Computed values

AlCl3 (space group C2/m), -2% biaxial strain in the (001) plane / PBE+D3(BJ) / distance from chlorine to the furthest atom in its first coordination sphere 2.316 Å / relative change in the (001) interplanar spacing 0.607 %
Sr2ZrHfO6 (space group I4/m) / MACE-MPA-0 (machine-learned potential) / formation energy per atom -3.47 eV atom⁻¹
GaIn3Te4 (space group I422), at a pressure of 1.5 GPa / MACE-MPA-0 (machine-learned potential) / mean atomic volume 30.6 Å³/atom
Al8CoIr2Ni (space group C222) / PBEsol / D(E) averaged from about 0.4 eV below to about 0.4 eV above EF 0.481 states/eV per atom
ReS2Te2Zr (space group P-6m2) / PBEsol / D(E) averaged from about 0.2 eV below to about 0.2 eV above EF 0.962 states/eV per atom
Cd2SeTe (space group P-4m2) / PBEsol / K0 46 GPa
CdO3Zn2 (space group Imm2) / PET-MAD-S 1.6 (machine-learned potential) / mean atomic volume 13.1 Å³/atom
B3 OZn, +3% biaxial strain in (111), no Poisson relaxation / LDA (VWN) / CBM effective mass 0.10 m₀ [experiment: unstrained OZn (wurtzite, P63mc): electron mass 0.27 m_e]
HfPt4Si3 (space group Pm) / PBEsol / mean atomic volume 16.0 Å³/atom
Br6PbRb2Zn (space group P4/mmm), at a pressure of 1.5 GPa / HSE06 / calculated bandgap energy 1.37 eV
NbO5V (space group Cm), biaxial ε∥ = +0.8%, (001) plane / PBEsol (remark: without LO-TO splitting) / highest phonon wavenumber at q = 0 (without LO–TO splitting) 951 1/cm
AgAu2InSn4 (space group Pmn21), at a pressure of 0.5 GPa / SCAN / D(E) averaged from about 0.4 eV below to about 0.4 eV above EF 0.406 states/eV per atom
Si3Sn (space group R3m), -3% [0001] uniaxial strain / RPBE / minimum optical phonon frequency ω_min at the Γ point (imaginary modes negative) 75.79 1/cm
WC-type NV / PBE / mean atomic volume 8.6 Å³/atom [experiment: NV (Fm-3m): volume 8.82 Å³/atom (293 K, diffraction)]
ZrNbIr2 (space group Amm2) / PBEsol / D(E) averaged from about 0.2 eV below to about 0.2 eV above EF 0.705 states/eV per atom / avg. Fermi velocity vF 3.619 10⁵ m/s
LaOS (space group Cmce) / MACE-MPA-0 (machine-learned potential) / mean atomic volume 19.6 Å³/atom [experiment: volume 19.43 Å³/atom (diffraction)]